{"formula": "L12 Pd3Fe", "sg": "Pm-3m", "lab value": "formation enthalpy -0.1658 eV/atom (high-temperature direct synthesis calorimetry)", "xc": "DFT-r2SCAN", "enthalpy of formation [eV atom⁻¹]": -0.15}
{"formula": "Bi2Ba5O2", "sg": "P4/mmm", "xc": "DFT-r2SCAN", "enthalpy of formation [eV atom⁻¹]": -1.90}
{"formula": "Ca3Pd4Si4N3", "sg": "I4/mmm", "xc": "DFT-r2SCAN", "enthalpy of formation [eV atom⁻¹]": -1.00}
{"formula": "Y4PtTe", "sg": "Pnma", "xc": "DFT-r2SCAN", "enthalpy of formation [eV atom⁻¹]": -1.00}
{"formula": "V7TiSr16O32", "sg": "P4/mmm", "xc": "r2SCAN+U", "enthalpy of formation [eV atom⁻¹]": -3.06}
{"formula": "PtNd2Ge3", "sg": "Pmm2", "xc": "DFT-r2SCAN", "enthalpy of formation [eV atom⁻¹]": -0.98}
{"formula": "Ni7Pr2P4", "sg": "Pmn21", "xc": "DFT-r2SCAN", "enthalpy of formation [eV atom⁻¹]": -0.87}
{"formula": "AuGe2Si21O48", "sg": "C2", "xc": "PBE0", "enthalpy of formation [eV atom⁻¹]": -2.64}